IrRuMoO₆ [P3m1], -1.2% equibiaxial strain in (0001)
functional: r2SCAN
mean atomic volume: 9.6 Å³ per atom

Cd₄KRbCs₂P₄ [C2/m], -2% equibiaxial strain in (010)
functional: PBEsol
mean atomic volume: 29.1 Å³ per atom

LuZn₂SbO₆ [C2/m]
functional: MACE-MPA-0 (machine-learned potential)
mean atomic volume: 12.0 Å³ per atom

Al₂Ga₃N₃P₂ [Cm]
functional: PBEsol
mean atomic volume: 14.1 Å³ per atom

In3GaAs4 [Amm2], +3% biaxial strain in the (001) plane
functional: r2SCAN
mean atomic volume: 29.4 Å³ per atom

SnC (tin monocarbide) [P2₁/m], at a pressure of 2.5 GPa
functional: PET-OMat-S (machine-learned potential)
mean atomic volume: 16.3 Å³ per atom

SnPb₅S₆ [P2/m], at a pressure of 3 GPa
functional: BEEF-vdW
mean atomic volume: 26.0 Å³ per atom

WMoTa₂Si₂C₆ [Cm], +2.4% equibiaxial strain in (001)
functional: r2SCAN
mean atomic volume: 12.7 Å³ per atom

BaCoZnAl [R3m], +4.5% biaxial strain in the (11-20) plane
functional: PBEsol
mean atomic volume: 23.4 Å³ per atom

AgNi8In3 [R3m], at 7.5 GPa
functional: PBEsol
mean atomic volume: 12.6 Å³ per atom

Pt₂Si₃ [P6₃/mmc], at a pressure of 12 GPa
functional: LDA
mean atomic volume: 14.7 Å³ per atom

Pd₃Fe₃Mn₂ [R3̄m]
functional: PET-OMat-S (machine-learned potential)
remark: not the ground state
mean atomic volume: 13.8 Å³ per atom

VNbN₂ [Fdd2]
functional: r2SCAN
mean atomic volume: 9.8 Å³ per atom

SnFeLaBaO₆ [Pc]
functional: r2SCAN
remark: not the ground state
mean atomic volume: 13.2 Å³ per atom

Tb₂O₂S (terbium oxysulfide) [I4/mmm]
functional: SevenNet-l3i5 (machine-learned potential)
mean atomic volume: 17.4 Å³ per atom

Zn₃Ni₆V₂Ta [Cmmm]
functional: PET-OMat-S (machine-learned potential)
mean atomic volume: 12.4 Å³ per atom

HfCu₂Te₃ [P2₁/m]
functional: HSE06+D3(BJ)
mean atomic volume: 23.6 Å³ per atom
lab value: HfCu2Te3 (C2/m): volume 24.42 Å³/atom (diffraction)

AuH4WNTe4 [I-4]
functional: MACE-MPA-0+D3(BJ) (machine-learned potential)
mean atomic volume: 20.2 Å³ per atom

Ga7P4Sb3 [R3m], +0.75% biaxial strain in the (11-20) plane
functional: r2SCAN
mean atomic volume: 24.0 Å³ per atom

C5H6N4O [P21]
functional: r2SCAN+D3(BJ)-ATM
mean atomic volume: 8.8 Å³ per atom
lab value: volume 9.37 Å³/atom (295 K, diffraction)

TiWZr₂Te₈ [C2/m], -4.5% equibiaxial strain in (100)
functional: rev-vdW-DF2
mean atomic volume: 26.1 Å³ per atom

NbMo2S3Se3 [P3m1]
functional: rev-vdW-DF2
mean atomic volume: 19.5 Å³ per atom

VCo5Al2 [R-3m]
functional: PBEsol
remark: doubtful
mean atomic volume: 11.2 Å³ per atom

Sr3Ca5Ni2S12 [R32], -2.4% biaxial strain in the (11-20) plane
functional: PBEsol
mean atomic volume: 20.6 Å³ per atom

Sn₂Ag₃Ni₃ [P4mm], -2.4% equibiaxial strain in (001)
functional: r2SCAN
mean atomic volume: 15.6 Å³ per atom

SnGa₂GeO₇ [Cm]
functional: PBEsol
mean atomic volume: 12.1 Å³ per atom

Ge₆Se₅Te [C2/m]
functional: r2SCAN
mean atomic volume: 23.7 Å³ per atom

BiSrCs [P4/nmm], at a pressure of 3 GPa
functional: r2SCAN
mean atomic volume: 43.6 Å³ per atom

Mn4CoPtNi4 [P4/m]
functional: CHGNet 0.3.0 (machine-learned potential)
remark: not the ground state
mean atomic volume: 12.2 Å³ per atom

Al₃InP₃As [P3m1]
functional: PBEsol
mean atomic volume: 22.2 Å³ per atom

NbCu₃SeTe₃ [R3m]
functional: HSE06
mean atomic volume: 26.3 Å³ per atom

InSnAu₂Co [P3m1]
functional: MACE-MPA-0 (machine-learned potential)
mean atomic volume: 19.9 Å³ per atom